Computed values

Crystal & Space group & Case & Method & Remark & Result & lab value \\
\hline
B2 TiRu & Pm-3m, cubic & (110) surface plane, film thickness 12.9 Å & r²SCAN & - & mean density of states in a window of roughly ±0.2 eV centred on E$_{F}$ 0.572 states/eV per atom & - \\
ordered Zr$_{0.5}$Hf$_{0.25}$Ti$_{0.25}$GeSi & C2, monoclinic & - & PET-OMat-S (machine-learned potential) & - & formation energy per atom -0.5 eV/atom & - \\
Ta$_{3}$SiC$_{4}$ & P-43m, cubic & neutral Ta-site vacancy, 32-site supercell & PBEsol & - & mean density of states in a window of roughly ±0.4 eV centred on E$_{F}$ 0.454 states/eV per atom & - \\
Hf4SSe6Te & Pm & neutral Se vacancy (site 2 of 6), 24-atom cell & PBE+D3(BJ) & doubtful: the moment doesn't fit the electron count, so bands are partly filled on this k-mesh & net spin magnetization integrated over the cell 1.589 μB; max. atomic spin moment m$_{s}$ 0.234 μB & - \\
ordered PbHf$_{0.5}$Ti$_{0.5}$O$_{3}$ & I4/m, tetragonal & - & PBEsol & - & calculated energy gap 2.1 eV & - \\
Sn$_{4}$Ni$_{3}$ & C2/m, monoclinic & - & LDA & - & volume per atom 17 Å3/atom & volume = 17.86 Å³/atom (diffraction) \\
PdNb2S3Se3 & Cm & sheet, 1 layer & r²SCAN+D3(BJ) & - & ⟨d$_{NN}$⟩ 2.441 Å; out-of-plane distance between the outermost atoms 3.522 Å; unit cell dimension a 3.323 Å; b-axis lattice constant 18.58 Å & - \\
ordered Cd$_{0.5}$Hg$_{0.5}$Se$_{0.5}$Te$_{0.5}$ & R3m, rhombohedral & (11-20) surface plane, film thickness 4.5 Å & PBEsol & - & IP 5.3 eV & - \\
tetragonal BaFe2As2 & I4/mmm & (101) surface, 3.8 Å film & PBE & doubtful & ⟨d$_{NN}$⟩ 2.464 Å; separation of the film's two opposite outermost atomic planes 3.097 Å; shortest interatomic distance d$_{min}$ 2.267 Å & - \\
ordered Mg$_{0.5}$Zn$_{0.5}$O & P4/mmm, tetragonal & - & HSE06 & doubtful: it includes the strain energy of another functional's geometry & formation energy referenced to the Fm-3m phases of MgO and ZnO -3.409 meV/atom & - \\
HfTiVN3 & P3m1 & - & PET-OMat-S (machine-learned potential) & - & elastic stiffness c44 169.6 GPa; VRH Poisson's ratio 0.258; longitudinal sound velocity v$_{l}$ (polycrystalline) 6.943 km/s; transverse acoustic velocity v$_{T}$ in polycrystalline form 3.966 km/s; Debye temperature (elastic) 606.5 K & - \\
VTaP$_{2}$ & Imm2, orthorhombic & (010) surface plane, film thickness 6.6 Å & PET-OMat-S (machine-learned potential) & - & γ$_{surf}$ 2.5 J/m2 & - \\
CoCu & P-6m2 & (11-20) surface, 6.1 Å film & PBE & - & magnetic moment per atom 0.9 μB/atom & - \\
ThHfSi$_{2}$O$_{8}$ & I-4m2, tetragonal & - & LDA & - & ε$_{s}$ 13 & - \\
ordered Sb$_{2}$Se$_{1.5}$Te$_{1.5}$ & Pm, monoclinic & - & PBE+D3(BJ) & - & CBM effective mass 0.26 m0 & - \\
Sn$_{2}$CoMnO$_{6}$ & R3, rhombohedral & - & PBE+U & not the ground state & max. atomic spin moment m$_{s}$ 4.522 μB & - \\
ordered PtNiGe$_{0.5}$Si$_{0.5}$ & P3m1, trigonal & - & SevenNet-l3i5 (machine-learned potential) & without LO-TO splitting & highest-frequency Γ mode without LO–TO splitting 354 1/cm & - \\
ZrCl$_{4}$ & P2/c, monoclinic & neutral Cl-site vacancy (2-fold site), in the zirconium-rich limit, using a cell of 30 atoms & PBE+D3(BJ) & - & defect formation enthalpy ΔH$_{f}$ 1.4 eV & - \\
HfTiZr2O8 & P1 & - & SevenNet-l3i5 (machine-learned potential) & - & formation energy referenced to the P21 phases of HfZrO$_{4}$ and TiZrO$_{4}$ -2.654 meV/atom & - \\
ordered LiTa$_{0.5}$Nb$_{0.5}$O$_{3}$ & R3, rhombohedral & W replacing Ta, 1/4 substitution & PBEsol & - & substitution energy 3.2 eV & - \\
ordered Al$_{0.125}$In$_{0.125}$Ga$_{0.75}$As & Pm, monoclinic & - & HSE03 & doubtful: it includes the strain energy of another functional's geometry & formation energy referenced to the R3m phases of InGa$_{3}$As$_{4}$ and AlGa$_{3}$As$_{4}$ -1.629 meV/atom & - \\
NbTaHfSr$_{3}$O$_{9}$ & Amm2, orthorhombic & - & PBEsol & - & volume per atom 13 Å3/atom & - \\
WNbS$_{4}$ & - & freestanding sheet & PBE & - & mean density of states in a window of roughly ±0.4 eV centred on E$_{F}$ 0.437 states/eV per atom & - \\
HfSiO$_{4}$ & Cmmm, orthorhombic & - & PW91 & - & calculated maximum bandgap in the neighbourhood of the Fermi energy 1.909 eV; calculated E$_{LUMO}$ − E$_{HOMO}$ 1.909 eV & HfSiO4 (amorphous): band gap = 6.0 eV \\
L12 TaIr3 & Pm-3m & (111) surface, 9.1 Å film & PBE & - & work function φ 5.2 eV & - \\
WZnSrBaO$_{6}$ & F-43m, cubic & - & HSE06 & - & calculated energy gap 4.0 eV & WZnSrBaO6 (Fm-3m): band gap = 3.5 eV (powder, 295 K, diffuse reflectance) \\
CrTi$_{2}$N$_{3}$ & I4/mmm, tetragonal & (110) surface plane, film thickness 8.4 Å & PET-OMat-S (machine-learned potential) & - & γ$_{surf}$ 0.9 J/m2 & - \\
Nb$_{2}$CP MAX phase & - & As replacing P, 1/8 substitution & PBEsol & - & mean density of states in a window of roughly ±0.4 eV centred on E$_{F}$ 0.341 states/eV per atom & - \\
HfTi$_{2}$CN$_{2}$ & Imm2, orthorhombic & (010) surface plane, film thickness 6.5 Å & r²SCAN & - & ⟨d$_{NN}$⟩ 2.114 Å; separation of the film's two opposite outermost atomic planes 4.463 Å; shortest interatomic distance d$_{min}$ 2.047 Å & - \\
GeSiO4 & P2/c & (001) surface, 4.7 Å film & vdW-DF-C09 & - & calculated minimum vertical band gap 3.463 eV & - \\
SnCdO$_{3}$ & C2/m, monoclinic & (100) surface plane, film thickness 17.4 Å & PBE & - & IP 6.8 eV & - \\
lautite (CuAsS) & Pnma & (100) surface, 11.2 Å film & LDA & - & CBM depth below vacuum 4.4 eV & - \\